Calculated properties

- LaAu10Ag2 [P-1]: r2SCAN lattice parameter a 5.587 Å, b lattice parameter 7.228 Å, c lattice constant 7.270 Å
- MgRh4Zn2Ge [P4/mmm]: r2SCAN lattice parameter a 4.245 Å, c lattice constant 6.044 Å
- Ba3Se2Po [P-3m1]: r2SCAN lattice parameter a 4.818 Å, c lattice constant 11.87 Å
- K2Sn3Te5 [C2/m]: HSE06 lattice parameter a 16.82 Å, b lattice parameter 4.505 Å, c lattice constant 11.94 Å, theoretical density 4.686 g cm⁻³, average distance from each atom to its closest neighbor 3.047 Å, lattice angle β of the conventional cell 122.8 °
- SrLaCuSe3 [P-1]: r2SCAN lattice parameter a 4.180 Å, b lattice parameter 8.881 Å, c lattice constant 9.102 Å
- HfTi4C2N3 [C2/m]: r2SCAN lattice parameter a 9.700 Å, b lattice parameter 4.333 Å, c lattice constant 6.858 Å
- NbWSe2Te2 [Cm], Bi substitutional on Se (site 1 of 4), x_Bi = 25%: r²SCAN+rVV10 lattice parameter a 28.74 Å, b lattice parameter 3.449 Å, c lattice constant 6.038 Å, mean distance between the dopant and its 3 nearest neighbours 2.951 Å, per-atom volume change ΔV/V_0 1.662 %
- Fe7Pt3Ni2 [P2/m], Mo substituting for Fe (site 4 of 5), 1 in 14: PBEsol lattice parameter a 5.147 Å, b lattice parameter 3.717 Å, c lattice constant 8.150 Å, mean distance between the dopant and its 12 nearest neighbours 2.610 Å, per-atom volume change ΔV/V_0 0.884 %
- MgSn3 [I4/mmm]: r2SCAN lattice parameter a 4.682 Å, c lattice constant 9.302 Å
- Rb2AcOsO6 [Fm-3m], Sr substitutional on Rb, 1/8 substitution: r2SCAN lattice parameter a 8.686 Å, mean distance between the dopant and its 12 nearest neighbours 2.959 Å, per-atom volume change ΔV/V_0 -0.738 %
- Na2NiFeF7 [Imma]: PBEsol (remark: not the ground state) lattice parameter a 7.200 Å, b lattice parameter 10.25 Å, c lattice constant 7.451 Å; vs observed: a = 7.234 Å (on the paper's own axes)
- LaMn2BSi2 [P4/mmm]: r2SCAN lattice parameter a 3.992 Å, c lattice constant 5.505 Å